First-principles data

rVV10 predicts that Ba2ScFeO6 in P4/mmm, No. 123 (parallel spins) has a volume of 13.4 Å³/atom.
PBEsol predicts that PdAuIn4 in P4/mmm, No. 123 has a volume of 22.3 Å³/atom.
r2SCAN gives Au2PbGa2 in P63/mmc, No. 194 a volume of 21.6 Å³/atom.
vdW-DF-C09 predicts that Sr2PbO4 in I4/mmm has a volume of 16.5 Å³/atom. In experiments on Sr2PbO4 (Pbam), the volume is 15.47 Å³/atom (diffraction).
PBEsol gives Co4NiCu5 in Cm, No. 8 (biaxial ε∥ = +1.2%, (100) plane) a volume of 11.0 Å³/atom.
MACE-MPA-0 (machine-learned potential) predicts that LuMoO4 in I41/amd, No. 141 has a volume of 14.2 Å³/atom.
rev-vdW-DF2 predicts that TaRe3S4Te4 in Pm, No. 6 has a volume of 21.8 Å³/atom.
r2SCAN predicts that BaAgN in C2/c, No. 15 has a volume of 22.8 Å³/atom.
PET-OMAD-S (machine-learned potential) predicts that ordered Si0.5Sn0.5 in P63mc, No. 186 (biaxial ε∥ = +2%, (0001) plane) has a volume of 27.7 Å³/atom.
PET-OMat-S+D3(BJ) (machine-learned potential) gives tetragonal tungsten bronze K3Li2Nb5O15 in P4/mbm, No. 127 (biaxial ε∥ = +3%, (110) plane) a volume of 13.7 Å³/atom.
HSE06+D3 predicts that BrI in Cmcm, No. 63 has a volume of 42.0 Å³/atom.
r2SCAN predicts that In2Te5 in C2/m, No. 12 (remark: doubtful: it relaxed to a cell whose proportions differ from the given one's by over 8%) has a volume of 33.6 Å³/atom. In the lab, In2Te5 (C2/c) shows a volume of 35.19 Å³/atom (diffraction).